crystal	symmetry	system	functional	remark	result	experiment
rhombohedral Mg2AgCuSb2	R3m, #160	zinc at the copper position, 1 in 4	GGA-PBE	-	mean density of states in a window of roughly ±0.4 eV centred on E_F 0.191 states/eV per atom	-
Hf2Zr2CN3	R-3m	W substituting for Zr, 1 in 8	r²SCAN	-	mean density of states in a window of roughly ±0.4 eV centred on E_F 0.250 states/eV per atom	-
hexagonal La8Te	P-62m, #189	neutral vacancy on the lanthanum sublattice (12-fold site), 27-atom cell	GGA-PBE	-	mean density of states in a window of roughly ±0.4 eV centred on E_F 1.304 states/eV per atom	-
tetragonal ZrAl3	-	tantalum at the zirconium position, 25% Ta	GGA-PBEsol	-	mean density of states in a window of roughly ±0.4 eV centred on E_F 0.280 states/eV per atom	-
trigonal HfPt2Se6	P-3m1, #164	neutral interstitial oxygen, 36-atom cell	r2SCAN+rVV10	-	mean density of states in a window of roughly ±0.4 eV centred on E_F 0.122 states/eV per atom	-
orthorhombic Ag6ZnSn	Pmm2, #25	neutral vacancy on the tin sublattice, 32-atom cell	GGA-PBEsol	-	mean density of states in a window of roughly ±0.4 eV centred on E_F 0.292 states/eV per atom	-
zinc-blende InBi	-	-	GGA-PBEsol	-	mean density of states in a window of roughly ±0.4 eV centred on E_F 0.110 states/eV per atom	-
Sn	Ia-3	-	GGA-PBEsol	-	mean density of states in a window of roughly ±0.4 eV centred on E_F 0.296 states/eV per atom	-
cubic KWO3	Pm-3m, #221	-	LDA (VWN)	-	mean density of states in a window of roughly ±0.4 eV centred on E_F 0.199 states/eV per atom	-
monoclinic TiPt2NiSi4	Pm, #6	-	GGA-PBE	-	mean density of states in a window of roughly ±0.4 eV centred on E_F 0.536 states/eV per atom	-
Al2PAs	R-3m	neutral Al vacancy, 52-atom cell	PBE+D3(BJ)	-	mean density of states in a window of roughly ±0.4 eV centred on E_F 0.356 states/eV per atom	-
trigonal Ge2SiC	P3m1, #156	arsenic at the germanium position (3-fold site), 1 in 18	GFN1-xTB (tight binding)	-	mean density of states in a window of roughly ±0.4 eV centred on E_F 0.191 states/eV per atom	-
Ga5N2PSbAs	Cm	-	GGA-PBE	doubtful	mean density of states in a window of roughly ±0.4 eV centred on E_F 0.090 states/eV per atom	-
ZrTiPt2Si4	Pm	Au substituting for Pt (site 1 of 2), 25% Au	r²SCAN	-	mean density of states in a window of roughly ±0.4 eV centred on E_F 0.364 states/eV per atom	-
rhombohedral SnSi3Ge4	R3m, #160	neutral vacancy on the germanium sublattice (site 1 of 4), 32-atom cell	GFN1-xTB (tight binding)	-	mean density of states in a window of roughly ±0.4 eV centred on E_F 0.272 states/eV per atom	-
trigonal Nb2W2S5Se3	P3m1, #156	-	LDA	doubtful	mean density of states in a window of roughly ±0.4 eV centred on E_F 0.371 states/eV per atom	-
half-Heusler NiMnSb	-	-	r²SCAN	-	mean density of states in a window of roughly ±0.4 eV centred on E_F 0.275 states/eV per atom; near-E_F spin polarization 65.32 %; max. atomic spin moment m_s 3.896 μ_B	ordered moment = 3.85 μB (for Mn, XMCD sum rules)
monoclinic Ba4Si7Ge	C2, #5	-	GGA-PBEsol	-	mean density of states in a window of roughly ±0.4 eV centred on E_F 0.329 states/eV per atom; ΔE_mix vs. I41/amd BaGe2 and I41/amd BaSi2 1.215 meV/atom	-
tetragonal NbSiAs	P4/nmm, #129	neutral vacancy on the arsenic sublattice, 24-atom cell	GGA-PBEsol	-	mean density of states in a window of roughly ±0.4 eV centred on E_F 0.325 states/eV per atom	-
orthorhombic ZrSnSe4	Imma, #74	neutral zirconium antisite on the tin site, 24-atom cell	rSCAN	-	mean density of states in a window of roughly ±0.4 eV centred on E_F 0.183 states/eV per atom	-
trigonal Cu2Al3	P-3m1, #164	indium at the copper position, 1 in 12	r²SCAN	-	mean density of states in a window of roughly ±0.4 eV centred on E_F 0.272 states/eV per atom	-
tetragonal PbGe3	P-4m2, #115	neutral vacancy on the lead sublattice, 32-atom cell	r²SCAN	-	mean density of states in a window of roughly ±0.4 eV centred on E_F 0.277 states/eV per atom	-
niggliite (PtSn)	-	neutral tin antisite on the platinum site, 32-atom cell	MS2	-	mean density of states in a window of roughly ±0.4 eV centred on E_F 0.403 states/eV per atom	-
hexagonal La2AgCuSi2	P-6m2, #187	indium at the silver position, 1 in 4	PBE+D3	-	mean density of states in a window of roughly ±0.4 eV centred on E_F 0.647 states/eV per atom	-
hexagonal ZrCo6Ge6	P6/mmm, #191	-	r²SCAN	-	mean density of states in a window of roughly ±0.4 eV centred on E_F 0.622 states/eV per atom	-
monoclinic ZrTiGe2Si2	C2, #5	-	GGA-PBEsol	-	mean density of states in a window of roughly ±0.4 eV centred on E_F 0.357 states/eV per atom	-
tetragonal Zn4ZrP2As2	P4/mmm, #123	tellurium at the arsenic position (4-fold site), 25% Te	GGA-PBE	-	mean density of states in a window of roughly ±0.4 eV centred on E_F 0.192 states/eV per atom	-
SnGe4	C2/m	-	GGA-PBE	-	mean density of states in a window of roughly ±0.4 eV centred on E_F 0.062 states/eV per atom	-
trigonal SnSi5C4Ge2	P3m1, #156	neutral silicon antisite on the germanium site (3-fold site), 48-atom cell	r²SCAN	-	mean density of states in a window of roughly ±0.4 eV centred on E_F 0.113 states/eV per atom	-
trigonal ZrPtSSe3	P3m1, #156	-	LDA	-	mean density of states in a window of roughly ±0.4 eV centred on E_F 0.162 states/eV per atom	-
AlIr	R-3m	neutral H interstitial, 32-atom cell	r²SCAN	-	mean density of states in a window of roughly ±0.4 eV centred on E_F 0.468 states/eV per atom	-
fcc Sc	-	substitutional tantalum, 1 in 27	GGA-PBEsol	-	mean density of states in a window of roughly ±0.4 eV centred on E_F 1.672 states/eV per atom	-